crystal & symmetry & system & experimental value & theory & remark & ω_max(Γ) [cm⁻¹] \\
\hline
β-MgCl2 & P-3m1 & +1% biaxial strain in the (0001) plane & - & LDA & without LO-TO splitting & 347 \\
SiGe7 & P-43m & - & - & GGA-PBEsol & without LO-TO splitting & 381 \\
Sr2ZrSnO6 & P4/m & - & - & rigid-ion Morse (force field) & without LO-TO splitting & 885 \\
SrHgPI & Pmm2 & on the lattice of SrHgPBr & - & GGA-PBE & without LO-TO splitting & 333 \\
PbSnSTe & P4/mmm & - & - & revTPSS & without LO-TO splitting & 105 \\
B32 LiGa & - & - & - & r²SCAN & without LO-TO splitting & 360 \\
CrTiWN3 & P3m1 & - & - & PET-OMat-S (machine-learned potential) & without LO-TO splitting & 580 \\
B3 MgO & - & - & MgO (rocksalt, Fm-3m): highest zone-centre phonon 401 cm⁻¹ (powder, IR absorption) & optB88-vdW+U & without LO-TO splitting & 501 \\